Simulation summary

crystal & space group & case & method & remark & result & lab value \\
\hline
triclinic YSc$_{3}$S$_{8}$ & P1 & - & r2SCAN meta-GGA & - & static ε$_{r}$ 13 & - \\
Ga3AlSb2As2 & Pmm2 & - & GW (G₀W₀@HSE06) & - & calculated bandgap energy 1.0 eV & - \\
MoAs2 & C2/m & +0.8% biaxial strain in the (001) plane & PET-MAD-S 1.6 (machine-learned potential) & - & lowest zone-center optical phonon frequency (negative if imaginary) 138.8 cm^-1 & - \\
GaAl3As4 & P-43m & - & revTPSS & - & mean atomic volume 23 Å3/atom & - \\
tetragonal ordered In$_{0.6}$Al$_{0.4}$P & I$\bar{4}$m2 & - & HSE06 hybrid DFT & - & calculated min. direct gap 2.078 eV & In0.6Al0.4P (alloy, P63mc): band gap 2.23 eV (nanostructure, 300 K, photoluminescence) \\
rhombohedral NaYSeTe & R3m & - & r2SCAN meta-GGA & - & Tr(κ$_{L}$)/3 at 300 K 2.674 W/(m·K); phonon thermal conductivity κ$_{ph}$ in the plane normal to c at 300 K 3.376 W/(m·K); κ$_{ph}$ ∥ c at 300 K 1.270 W/(m·K); direction-averaged lattice contribution to the thermal conductivity at 300 K with every element isotopically pure 2.713 W/(m·K) & - \\
rhombohedral Ti$_{4}$CN$_{3}$ & R$\bar{3}$m & - & PET-OMAD-S (machine-learned potential) & - & mean atomic volume 9 Å3/atom & - \\
trigonal VNb$_{2}$ & P$\bar{3}$m1 & - & AM05 & doubtful & average Fermi velocity 2.931 10⁵ m/s & - \\
monoclinic ordered Mg$_{0.75}$Zn$_{0.25}$O & C2/m & - & r2SCAN meta-GGA & - & shortest Mg–neighbor distance in the first coordination shell 2.091 angstrom; longest Mg–neighbour distance in the first coordination sphere 2.107 angstrom & - \\
hexagonal TiMoS$_{2}$Se$_{2}$ & P$\bar{6}$m2 & - & GFN1-xTB (tight binding) & doubtful: it relaxed to a cell whose proportions differ from the given one's by over 8% & mean atomic volume 19 Å3/atom & - \\
rhombohedral ordered Ga$_{0.6}$Al$_{0.4}$P$_{0.4}$Sb$_{0.6}$ & R3m & (0001) plane strained biaxially by +1%, remaining dimensions unchanged & HSE06 hybrid DFT & without LO-TO splitting & highest optical phonon frequency at Γ 386 cm^-1 & - \\
hexagonal Sc$_{3}$RuGa$_{3}$Ge$_{2}$ & P$\bar{6}$2m & - & LAK & - & mean atomic volume 18 Å3/atom & - \\